CuGaSeTe in P4/mmm was studied in r2SCAN (remark: without LO-TO splitting), where its top zone-centre optical mode equals 178 cm-1.
hexagonal CuMgO2 in P-6m2 was studied in PBE (remark: without LO-TO splitting), where its top zone-centre optical mode equals 522 cm-1.
Within SevenNet-l3i5 (machine-learned potential), Ba3MgSi8 in Cmmm (remark: without LO-TO splitting) is found to have a top zone-centre optical mode of 372 cm-1.
rhombohedral ordered Ga0.8In0.2N in R-3m was studied in PET-OMat-S (machine-learned potential) (remark: without LO-TO splitting), where its top zone-centre optical mode equals 590 cm-1.
trigonal ordered Ga0.5Al0.5N in P3m1 was studied in PBE (remark: without LO-TO splitting), where its top zone-centre optical mode equals 752 cm-1.
monoclinic NbO8TaY2 in C2 (-1.5% uniaxial strain along [001]) was studied in PBEsol (remark: without LO-TO splitting), where its top zone-centre optical mode equals 809 cm-1.
Within SevenNet-l3i5 (machine-learned potential), Zn2TiSiO6 in P4/mmm (remark: without LO-TO splitting) is found to have a top zone-centre optical mode of 956 cm-1.
Within PBEsol, monoclinic ordered Ta0.25Nb0.75P in C2 (-3% biaxial strain in the (001) plane) (remark: without LO-TO splitting) is found to have a top zone-centre optical mode of 462 cm-1.
Within r2SCAN, a 2D sheet of FeSe (remark: doubtful; without LO-TO splitting) is found to have a top zone-centre optical mode of 339 cm-1.
Within PBEsol, zincblende BeSe (-1% uniaxial strain along [110]) (remark: without LO-TO splitting) is found to have a top zone-centre optical mode of 516 cm-1. Experimentally, BeSe (F-43m) has a highest zone-centre phonon of 501 cm⁻¹ (film, Raman scattering).
tetragonal AlCo2Mo in P4/mmm was studied in SevenNet-0 (machine-learned potential) (remark: without LO-TO splitting), where its top zone-centre optical mode equals 325 cm-1.
Within PBEsol, trigonal O2Sn in P3_221 (remark: without LO-TO splitting) is found to have a top zone-centre optical mode of 752 cm-1. Experiment gives O2Sn (rutile (cassiterite), P42/mnm) a highest zone-centre phonon of 773 cm⁻¹ (Raman).